Computed values

crystal	symmetry	method	remark	calculated energy gap [eV]	measured
VNi2	Fd-3m, No. 227	DFT-r2SCAN	-	0.0	-
CsAlSnSe3	Cmc21, No. 36	DFT-PBE	-	1.0	-
Sr2Ru3O10	C2/m, No. 12	DFT-r2SCAN	-	0.3	-
Rb2KTaSe4	Cmc21, No. 36	DFT-r2SCAN	-	2.5	-
double perovskite La2MgTiO6	-	DD-r2SCANH with spin-orbit coupling	-	5.6	-
RbTl3PbTe3	C2/m, No. 12	DFT-HSE06	-	1.0	-
K3BSe3	R3m, No. 160	DFT-HSE06	-	2.8	-
BaCdO2	Pnma, No. 62	TASK	-	2.3	-
K2SnCl6	P21/c	r2SCAN+rVV10	-	3.3	-
SnIF	Pnma	DFT-HSE06	-	2.5	-
V5O4(PO4)2	P-1, No. 2	DFT-r2SCAN	-	0.2	-
K2ZrS3	P21/m, No. 11	DFT-HSE06	-	2.4	-
Li5CuS3	Cccm	DFT-r2SCAN	-	2.6	-
CsSbAsF7	P21	DFT-HSE06	-	5.9	-
Zr4V8N7	Cmm2, No. 35	DFT-PBE	-	0.0	-
CaB2C2	I4/mcm	DFT-r2SCAN	-	0.0	-
EuF2	Fm-3m	DFT-r2SCAN	-	0.1	-
Gd6CoCuIn	Immm, No. 71	DFT-r2SCAN	-	0.0	-
Sr2As2O7	C2/m, No. 12	DFT-HSE06	-	5.6	-
Mn2Au	P6222, No. 180	DFT-r2SCAN	-	0.0	Mn2Au (tetragonal I4/mmm): band gap = 0 eV (metallic, no gap)
AgRe3Se5	P-1	DFT-HSE06	-	0.7	-
SrTa2O6	Pbcn, No. 60	DFT-HSE06	-	6.1	SrTa2O6 (phase not stated): band gap = 4.4 eV (powder)
Tl2S	Fd-3m, No. 227	DFT-HSE06	-	0.8	Tl2S (R-3): band gap = 1.2 eV
HoAu4	Pnma, No. 62	DFT-PBE	4f levels left out	0.0	-
CaHg2	Fd-3m, No. 227	DFT-PBE	-	0.0	-
La4ReI5	C2/m, No. 12	DFT-r2SCAN	-	0.0	-
CuBS3	P21/c, No. 14	DFT-HSE06	-	2.1	-
Li6AlP3	I-4m2	LAK	-	1.7	-
Zr2Rh3Sn3	P63/mcm, No. 193	DFT-PBE	-	0.0	-
NaLaMgWO6	C2/m	DFT-HSE06	-	4.7	-
Mn2F5	P-1	r2SCAN+U	-	0.9	-
rhombohedral Ni3Se2	-	r2SCAN+rVV10	-	0.0	-